DFT results

Compound & Symmetry & Case & Method & Remark & Result & experiment \\
\hline
orthorhombic SiC3 & Imm2 & with the lattice vectors of GeC3 & vdW-DF & - & theoretical VBM–CBM gap 1.14 eV & - \\
BSb & P63/mmc & - & r2SCAN+rVV10 & - & theoretical density 4.697 g/cm^3; mean nearest-neighbour distance 2.148 angstrom; cell parameter a 3.720 angstrom; average nearest-neighbor distance at the 3-coordinate Sb site 2.148 angstrom & - \\
Mg2FeH6 & Fm-3m & - & MACE-MPA-0 (machine-learned potential) & - & average volume per atom 7.2 A^3/atom & volume = 7.38 Å³/atom (diffraction) \\
monoclinic SbGaSe2Te & C2/m & +1% (100) biaxial strain & r2SCAN+D3(BJ) & - & average volume per atom 26.4 A^3/atom & - \\
Hg3Sb2 & Pn-3m & on the lattice of Cd3Sb2 & DFT (PBEsol) & doubtful & electronic DOS in a window of about ±0.2 eV centered on the Fermi energy 0.433 states/eV per atom & - \\
trigonal Cd4S3Te & P3m1 & - & MACE-MPA-0 (machine-learned potential) & - & bulk modulus B 44 GPa & - \\
rock-salt InN & Fm-3m & - & DFT-LDA & - & average volume per atom 12.2 A^3/atom & InN (P63mc): volume = 15.39 Å³/atom (diffraction) \\
monoclinic Hf3SiO8 & C2/m & - & DFT (PBEsol) & - & average volume per atom 11.3 A^3/atom & - \\
InGa2N3 & I-4m2 & - & DFT (PBE) & - & average volume per atom 13.3 A^3/atom & - \\
monoclinic Ca2Ni2Zn & C2/c & - & DFT (PBE) & - & cell parameter a 9.358 angstrom; lattice parameter b 5.526 angstrom; unit cell dimension c 7.687 angstrom; angle between the a and c axes of the conventional cell 102.8 ° & - \\
trigonal Mg4GeSiO8 & P3m1 & under uniaxial strain of +1.6% in the [0001] direction, other dimensions fixed & HSE06@PBE & - & theoretical VBM–CBM gap 5.75 eV & - \\
trigonal Ga3PAs2 & P3m1 & with the lattice vectors of Al3PAs2 & DFT (PBE) & - & elastic-constant Debye temperature T_D 354.8 K & - \\
monoclinic sodium hydrogen selenate & P21/c & - & DFT (r2SCAN) & - & m_e* 0.63 m_e & - \\
monoclinic PZT 50/50 & Cm & - & SevenNet-l3i5 (machine-learned potential) & - & ΔH_f -2.37 eV/atom & - \\
monoclinic Li2CoOF3 & C2/m & - & PBE+U & - & average volume per atom 10.4 A^3/atom & - \\
klockmannite copper(II) selenide & P63/mmc & +1.2% (0001) biaxial strain & PET-OMAD-S (machine-learned potential) & - & average volume per atom 19.7 A^3/atom & unstrained CuSe (P63/mmc): volume = 19.31 Å³/atom (diffraction) \\
In3GaSe3S & - & two-dimensional structure, in-plane ε_xx = ε_yy = +1.2% & DFT (r2SCAN) & doubtful & E_vac − E_VBM 6.20 eV & - \\
cubic Pb2SbPO6 & Fm-3m & - & MACE-MPA-0 (machine-learned potential) & - & second-order elastic constant C11 197.8 GPa; second-order elastic constant C12 114.7 GPa; second-order elastic constant C44 -66.05 GPa & - \\
tetragonal Ru3PtPdSi5 & P4mm & - & optB86b-vdW & doubtful & electronic DOS in a window of about ±0.2 eV centered on the Fermi energy 0.270 states/eV per atom & - \\
Au2In6Sn & P-3m1 & -2.4% biaxial strain in the (0001) plane & SevenNet-0 (machine-learned potential) & - & average volume per atom 26.7 A^3/atom & - \\
monoclinic Hf2Ti3N5 & C2/m & +2.25% [001] uniaxial strain & DFT (r2SCAN) & - & electronic DOS in a window of about ±0.2 eV centered on the Fermi energy 0.383 states/eV per atom; strain energy per atom 5.963 meV per atom; longitudinal stress in uniaxial tension (+) or compression (−) 8.307 GPa & - \\
rhombohedral IrCo2Ni & R-3m & - & revPBE & not the ground state & net spin moment 1.18 μ_B/atom & - \\
trigonal NbMoCN & P3m1 & +0.5% [0001] uniaxial strain & DFT (PBE) & - & electronic DOS in a window of about ±0.2 eV centered on the Fermi energy 0.375 states/eV per atom; mean Fermi speed 3.243 10⁵ m/s & - \\
trigonal InGa2As3 & P3m1 & -0.8% (10-10) biaxial strain & GFN1-xTB (tight binding) & without LO-TO splitting & ω_max(Γ) 251 1/cm & - \\